Calculated properties

Calculations on VPN3 [#38] with HSE06 yield a computed E_gap of 0.76 eV.
Calculations on EuNaK2Cl6 [#166] with HSE06 yield a computed E_gap of 2.56 eV.
Calculations on NaCeMgBr6 [P-31c] with HSE06 yield a computed E_gap of 4.83 eV.
With HSE06, we obtain for pentabismuth heptaoxide nitrate (Bi5O7(NO3)) [#14] a computed E_gap of 3.91 eV.
Calculations on TiInSe2 [#166] with r2SCAN yield a computed E_gap of 0.00 eV.
With r2SCAN, we obtain for Ru3Ta2Li [#123] a computed E_gap of 0.00 eV.
Calculations on Al3Sc5Sr [#193] with r2SCAN yield a computed E_gap of 0.00 eV.
With GW (G0W0@r²SCAN), we obtain for magnesium telluride (MgTe) [#160] a computed E_gap of 4.15 eV. When MgTe (F-43m) is measured, the band gap is 3.67 eV (2 K).
With HSE06, we obtain for Ho3NTe3 [#14] (remark: 4f levels left out) a computed E_gap of 1.73 eV.
With r2SCAN, we obtain for CeTbEr2N4 [P2/m] (remark: 4f levels left out) a computed E_gap of 0.00 eV.
With r²SCAN+rVV10, we obtain for Ac5LaP6 [#12] a computed E_gap of 0.29 eV.
Calculations on Ca8In2Bi [C2/m] with r2SCAN yield a computed E_gap of 0.00 eV.
With HSE06, we obtain for MnNb3Te6 [P6322] a computed E_gap of 0.00 eV.
With HSE06, we obtain for IrRh3 [#139] a computed E_gap of 0.00 eV.
Calculations on MgHgS2 [P3m1] with GW (G0W0@r²SCAN) yield a computed E_gap of 1.99 eV.
Calculations on Ag3LiO2 [#72] with GW (G0W0@r²SCAN) yield a computed E_gap of 1.82 eV.
Calculations on RbC2N2I3 [#59] with HSE06 yield a computed E_gap of 3.99 eV.
Calculations on OsNa5O6 [#12] with HSE06 yield a computed E_gap of 1.42 eV.
Calculations on PdGdP [#194] with HSE06 yield a computed E_gap of 0.00 eV.
With HSE06, we obtain for BiMgSr2Sb [#36] a computed E_gap of 1.18 eV.
Calculations on RhAg4F7 [#216] with HSE06 yield a computed E_gap of 2.30 eV.
With HSE06, we obtain for VInTl2F6 [#2] a computed E_gap of 3.31 eV.
Calculations on CsRbPbS2 [C2/m] with r²SCAN+rVV10 yield a computed E_gap of 1.21 eV.
Calculations on SbSeI [P21/m] with HSE06 yield a computed E_gap of 1.45 eV. In the lab, SbSeI (Pnma) shows an optical gap of 1.7 eV (from a Tauc plot for direct transitions, at an unstated temperature, by diffuse reflectance, on a powder).
With r2SCAN, we obtain for Zn9Ni3Sc [#12] a computed E_gap of 0.00 eV.
Calculations on NpHgTl2I6 [#146] with HSE06 yield a computed E_gap of 1.51 eV.
With HSE06, we obtain for Ga2SrSi2O8 feldspar a computed E_gap of 5.86 eV.
Calculations on NbSbO4 [#8] with HSE06 yield a computed E_gap of 3.57 eV. When NbSbO4 (Pna21) is measured, the band gap is 3.1 eV (powder).
With HSE06, we obtain for Na3Cr(PO4)2 [C2/m] a computed E_gap of 4.97 eV.
Calculations on Al4EuBaO8 [#162] with r2SCAN yield a computed E_gap of 0.15 eV.
Calculations on KGdB4H16 [#14] with HSE06 yield a computed E_gap of 5.84 eV.
With HSE06, we obtain for YbNdS3 [#63] (remark: 4f levels left out) a computed E_gap of 1.62 eV.